Calculated properties

Formula & Symmetry & System & Theory & Result & measured \\
\hline
ScTbH$_4$ & P4/mmm & - & DFT-r2SCAN & calculated density 5.52 g/cm^3; density of states at the Fermi energy 0.226 per eV per atom & - \\
AcInI & P$\bar{3}$m1 & - & the learned potential PET-MAD, at its own relaxed structure and not DFT's & equilibrium volume predicted by a machine-learned interatomic potential 40.58 Å³/atom; formation energy from a machine learning potential at its own optimized geometries -1.165 eV atom⁻¹; MLIP energy above competing phases (MLIP-relaxed structures) -65 meV per atom & - \\
Sc2Co3Si5 & P4/mnc & interstitial H & DFT-r2SCAN & binding energy E$_b$ of one inserted H atom -0.60 eV; excess volume of the cell with one added H atom over the pristine cell 2.5 Å3; H-induced change in net cell magnetic moment (one atom added) 0.11 μB & - \\
Ac$_2$SbTe & R$\bar{3}$m & - & DFT-r2SCAN & net magnetization 0.00 μB per atom & - \\
Al$_6$AcBa & Pmma & - & DFT-r2SCAN & average volume per atom 25.2 Å³/atom & - \\
(001) AuHf$_2$ surface & I4/mmm & same facet, different termination & DFT-r2SCAN & γ$_{surf}$ 1.76 J/m2 & - \\
CuInSe$_2$ grown at 550 °C (anion share 1, Cu share 1) with Cd at a doping level of 10^18.6 cm⁻³ & - & - & our DFT code (r2SCAN) & supersaturation Δμ -0.422 eV & - \\
(100) AuLa surface & Pnma & - & DFT-PBE & γ$_{surf}$ 0.84 J/m2 & - \\
ScLaS$_3$ & Pnma & P$_\text{S}$ & r2SCAN, against HSE06's band edges & donor ionization energy 1.65 eV; dopant's acceptor transition level relative to the VBM 1.14 eV; trap depth of the deepest defect level, relative to the nearest band edge 1.14 eV & - \\
La$_3$O$_4$I & P4/mmm & - & DFT-HSE06 & computed bandgap 3.97 eV & - \\
CuMoO4 & I-4 & - & r2SCAN+U & ΔH$_f$ -1.50 eV atom⁻¹ & CuMoO4 (P-1): formation enthalpy -226.6 kcal/mol \\
ZnPbF$_6$ & R$\bar{3}$ & - & DFT-r2SCAN & ΔH$_f$ -2.29 eV atom⁻¹ & - \\
AlCuGeTe$_4$ & I$\bar{4}$ & - & r2SCAN+rVV10 & calculated density 5.41 g/cm^3; E$_{compound}$ − E$_{competing}$ phases 1 meV per atom; energy of cohesion 3.38 eV atom⁻¹ & - \\
CuMg$_2$Sr$_2$P$_3$ & P6$_3$/mmc & - & r2SCAN+rVV10 & ΔH$_f$ -1.07 eV atom⁻¹ & - \\
rutile NiF2 & P42/mnm & - & DFT-r2SCAN & net magnetization 0.00 μB per atom & - \\
2H-C (thickness 10 µm, doping 5E15 cm⁻³) & - & - & VASP (PBE) & BV 2600 V; E(α$_n$ = 10⁴ cm⁻¹) 7.47 MV/cm; E$_{th}$ for impact ionization by holes 6.47 eV & - \\
CdBiSbO$_6$ & P312 & - & DFT-r2SCAN & calculated density 7.38 g/cm^3; E$_{compound}$ − E$_{competing}$ phases 69 meV per atom; energy of cohesion 3.79 eV atom⁻¹ & - \\
UO2F2 & R-3m & - & DFT-HSE06 & computed lowest direct bandgap 5.00 eV & - \\
Ti3Pt2Pb2 & I4/mmm & no spin & r2SCAN+rVV10 & average volume per atom 19.9 Å³/atom & - \\
RbAlO2 & I-42d & - & DFT-r2SCAN & average volume per atom 15.5 Å³/atom & RbAlO2 (Fd-3m): volume 15.47 Å³/atom (diffraction) \\
Al$_2$CaSi$_2$ & P$\bar{3}$m1 & - & DFT-PBEsol & calculated density 2.42 g/cm^3; density of states at the Fermi energy 0.15 per eV per atom & - \\
SnHgSrS$_4$ & I$\bar{4}$ & - & DFT-r2SCAN & ΔH$_f$ -0.96 eV atom⁻¹ & - \\
BiHoO$_3$ & R3c & - & DFT-r2SCAN & ΔH$_f$ -2.56 eV atom⁻¹ & - \\
AlZr$_3$YGe$_3$ & Pmm2 & - & DFT-r2SCAN & ΔH$_f$ -0.80 eV atom⁻¹ & - \\